First-principles data

At the GGA-PBEsol level, ordered Hf<sub>0.5</sub>Zr<sub>0.25</sub>Ti<sub>0.25</sub>N in P2/m shows an E<sub>form</sub> of -1.93 eV atom⁻¹.

According to PET-OMat-S (machine-learned potential), GaAlSbBi in P3m1 (biaxial ε<sub>∥</sub> = +0.75%, (0001) plane) has a mean atomic volume of 32.3 Å³ per atom.

At the MACE-MPA-0 (machine-learned potential) level, ordered Hf<sub>0.25</sub>Zr<sub>0.5</sub>Ti<sub>0.25</sub>O<sub>2</sub> in I-42m (-3% biaxial strain parallel to (110), zero out-of-plane strain) shows a lowest optical-branch frequency at the BZ center (negative for an imaginary mode) of 81.94 cm⁻¹.

According to WC, BiGaO<sub>3</sub> in P6<sub>3</sub>/mmc has an electron effective mass of 0.30 m₀.

At the PET-OMAD-S (machine-learned potential) level, KCdSb in P4/nmm shows an arithmetic mean of the Voigt and Reuss shear moduli of 12.80 GPa, an E<sub>Hill</sub> of 32.34 GPa, an elastic stiffness coefficient c<sub>11</sub> of 49.37 GPa, an elastic stiffness coefficient c<sub>12</sub> of 10.37 GPa, an elastic stiffness coefficient c<sub>13</sub> of 13.33 GPa and an elastic stiffness coefficient c<sub>33</sub> of 34.38 GPa.

Experimentally, ZnS (F-43m) has a Young's modulus of 74.5 GPa (Cleartran grade). Experimentally, ZnS (phase not stated) has a shear modulus of 31 GPa (polycrystal, 298 K). According to SevenNet-l3i5+D3(BJ) (machine-learned potential), 6H-ZnS in P6<sub>3</sub>mc (initial space group P63mc, form 2) has an arithmetic mean of the Voigt and Reuss shear moduli of 29.33 GPa, an E<sub>Hill</sub> of 78.01 GPa, an elastic stiffness coefficient c<sub>11</sub> of 118.3 GPa, an elastic stiffness coefficient c<sub>12</sub> of 62.42 GPa, an elastic stiffness coefficient c<sub>13</sub> of 47.82 GPa and an elastic stiffness coefficient c<sub>33</sub> of 135.0 GPa.

According to GGA-PBE, Ag<sub>2</sub>La<sub>2</sub>Si<sub>3</sub>O<sub>10</sub> in I4/mmm has an electron effective mass of 0.57 m₀.

In the lab, CdTe (P63mc) shows a band gap of 1.47 eV (film, UV-Vis absorption). According to GW (G0W0 from PBE), wurtzite CdTe in P6<sub>3</sub>mc has a calculated E<sub>g</sub> (direct) of 1.446 eV.

At the RPBE level, Sc3AlO6 in R3 shows an arithmetic mean of the Voigt and Reuss shear moduli of 83.94 GPa, an E<sub>Hill</sub> of 216.0 GPa, an elastic stiffness coefficient c<sub>11</sub> of 313.1 GPa, an elastic stiffness coefficient c<sub>12</sub> of 142.2 GPa and an elastic stiffness coefficient c<sub>13</sub> of 96.18 GPa.

According to vdW-DF-C09, Hf<sub>3</sub>SnS<sub>8</sub> in P-4m2 (remark: doubtful: it includes the strain energy of another functional's geometry) has an E<sub>form</sub> of -1.28 eV atom⁻¹.

According to r²SCAN, Y<sub>3</sub>Ag<sub>2</sub>HgMg<sub>3</sub> in Amm2 has an E<sub>form</sub> of -0.18 eV atom⁻¹.

Experiment gives Ga0.5Al1.5O3 (alloy, R-3c) a band gap of 7.88 eV (film, XPS energy-loss onset). At the GGA-PBE level, ordered Ga<sub>0.5</sub>Al<sub>1.5</sub>O<sub>3</sub> in R-3 (+2% biaxial strain parallel to (0001), zero out-of-plane strain) shows a calculated E<sub>g</sub> (direct) of 4.319 eV.

At the DFT-LDA level, MgZnO2 in P3m1 (+1.5% biaxial strain in the (0001) plane) (remark: without LO-TO splitting) shows a highest phonon wavenumber at q = 0 (without LO–TO splitting) of 548 cm⁻¹.

According to PET-MAD-S 1.6 (machine-learned potential), B<sub>4</sub>N<sub>3</sub>P in Pmm2 has an E<sub>form</sub> of -0.71 eV atom⁻¹.

According to GGA-PBEsol, K<sub>2</sub>TaSbO<sub>6</sub> in P4/mmm (remark: doubtful) has a hole effective mass (harmonic mean over directions) of 1.209 m₀.

According to MACE-MPA-0+D3(BJ) (machine-learned potential), CdI2-type HfSe<sub>2</sub> has an elastic stiffness coefficient c<sub>44</sub> of 13.27 GPa and a Poisson's ratio (Voigt–Reuss–Hill average) of 0.172.

At the GGA-PBE level, ordered MoSe<sub>0.25</sub>Te<sub>1.75</sub> in P3m1 shows a calculated electronic band gap of 0.47 eV.

At the r2SCAN+D3(BJ) level, GaB<sub>5</sub>N<sub>3</sub>P<sub>3</sub> in Amm2 shows an E<sub>form</sub> of -0.12 eV atom⁻¹.

According to GGA-PBEsol, ordered AlSb<sub>0.25</sub>As<sub>0.75</sub> in P-43m (biaxial ε<sub>∥</sub> = -0.75%, (001) plane) has a lowest optical-branch frequency at the BZ center (negative for an imaginary mode) of 76.60 cm⁻¹.

At the LAK level, Zr3AlN in Cmcm (-1.5% biaxial strain in the (001) plane) shows a mean atomic volume of 17.7 Å³ per atom.

According to GGA-PBE, B4 Dy1 Fe4 in P42/n has a mean atomic volume of 10.2 Å³ per atom.

According to DFT-LDA, In2GaAlO6 in P-6m2 has an arithmetic mean of the Voigt and Reuss shear moduli of 88.18 GPa, an E<sub>Hill</sub> of 231.7 GPa, an elastic stiffness coefficient c<sub>11</sub> of 310.2 GPa, an elastic stiffness coefficient c<sub>12</sub> of 166.8 GPa and an elastic stiffness coefficient c<sub>13</sub> of 147.5 GPa.

According to GGA-PBEsol, TlAuP<sub>2</sub> in R3m has a lowest optical-branch frequency at the BZ center (negative for an imaginary mode) of 29.48 cm⁻¹.

At the GGA-PBE level, BaNbO<sub>2</sub>S in P4/mmm shows a lowest optical-branch frequency at the BZ center (negative for an imaginary mode) of -65.28 cm⁻¹.